SnHfO4 (P-4m2, #115); PBE+SOC; calculated minimum vertical band gap 2.125 eV
GaAl3Sb4 (P-43m, #215), pressure: 6 GPa; GW (G0W0@PBE); calculated minimum vertical band gap 1.284 eV
InBiS3 (P2_1/m, #11); PBE0@PBE; calculated minimum vertical band gap 2.883 eV; vs expt.: InBiS3 (Pnma): band gap 1.3 eV (film, 500 nm, optical absorption)
GeSi5C6 (P3m1, #156); HSE06@PBE; calculated minimum vertical band gap 4.133 eV
tantalum pentoxide (Cm, #8), uniaxial [001] strain of +1.6%, laterally clamped; GGA-PBE; calculated minimum vertical band gap 3.071 eV; vs expt.: unstrained Ta2O5 (Amm2): band gap 4.0 eV (powder, diffuse reflectance)
silver iodide-IV, under biaxial strain of +1.5% in the (001) plane; LDA; calculated minimum vertical band gap 1.007 eV; vs expt.: unstrained AgI (wurtzite, P63mc): band gap 2.8 eV (300 K)
CdPb3S4 (R-3m, #166); GGA-PBE; calculated minimum vertical band gap 0.611 eV
ZnMgY4S8 (F-43m, #216), [111] axis strained uniaxially by +0.75%; HSE06@PBE; calculated minimum vertical band gap 2.182 eV
PbCu2GeSe4 (I-4, #82), under biaxial strain of -4.5% in the (001) plane; PBE+D3(BJ) (remark: doubtful: the gap is so narrow that the bands may be crossed or inverted); calculated minimum vertical band gap 0.487 eV
La2TiO5 (Pnma); GGA-PBE; calculated minimum vertical band gap 3.582 eV
Janus SnSSe; GW (G0W0@PBEsol); calculated minimum vertical band gap 1.776 eV
GaIn5Se6, free-standing 2D crystal; HSE06@PBE; calculated minimum vertical band gap 2.514 eV
cubic Na3SbSe4 (I-43m), +2.4% biaxial strain in the (001) plane; HSE; calculated minimum vertical band gap 1.903 eV
S (P3121); RPBE+D3 (remark: doubtful: it relaxed to a cell whose proportions differ from the given one's by over 8%); calculated minimum vertical band gap 2.232 eV
ZnCdS2 (Cm, #8); GGA-PBEsol; calculated minimum vertical band gap 1.438 eV
alpha-SnCN2H5I3 (Amm2), -1.5% uniaxial strain along [010]; r²SCAN; calculated minimum vertical band gap 0.931 eV
Cd2ZnS2Se (I-4m2), -1% biaxial strain in the (001) plane; GGA-PBEsol; calculated minimum vertical band gap 0.922 eV
NaScTe2 (I4/mcm), at 1 GPa; PBE0; calculated minimum vertical band gap 2.371 eV
TiSi2O6 (C222); HSE; calculated minimum vertical band gap 5.897 eV
La2Na2Si3O10 (I4/mmm, #139); LDA; calculated minimum vertical band gap 3.543 eV
ZrHfGe2O8 (I-4, #82), pressure: 10 GPa; PBE0@PBE; calculated minimum vertical band gap 6.942 eV
GaAlCu2O4 (P-3m1, #164); GGA-PBE; calculated minimum vertical band gap 1.936 eV
epsilon-gallium selenide; LDA; calculated minimum vertical band gap 0.532 eV; vs expt.: smallest direct gap 2.13 eV (10 K, quoted from Cingolani 1988)
TiZrHf2S8 (P2/m, #10), [010] axis strained uniaxially by +3%; GW (G0W0@PBE); calculated minimum vertical band gap 1.409 eV
HfTiO4 (I-4m2); GW (G0W0@PBE); calculated minimum vertical band gap 4.147 eV
Zn2SSe (P3m1, #156), under biaxial strain of +2% in the (0001) plane; r²SCAN; calculated minimum vertical band gap 2.076 eV
PtCdCl6 (R-3, #148); HSE06@PBE; calculated minimum vertical band gap 2.733 eV
HfSi3O8 (P2, #3); r²SCAN; calculated minimum vertical band gap 5.519 eV
InAlAsBi (R3m, #160); B3LYP; calculated minimum vertical band gap 0.355 eV
AlGaN2 (Pm, #6), +1.5% (100) biaxial strain, out-of-plane dimension fixed; HSE06@PBE; calculated minimum vertical band gap 3.216 eV
germanium monosulfide (R3m, #160), uniaxial [0001] strain of +2%, laterally clamped; GLLB-SC; calculated minimum vertical band gap 0.569 eV; vs expt.: unstrained GeS (Pnma): smallest direct gap 1.6 eV (single crystal, room-temperature absorption)
rhombohedral AgBiSe2 (R-3m); GGA-PBE (remark: doubtful: the gap is so narrow that the bands may be crossed or inverted); calculated minimum vertical band gap 0.777 eV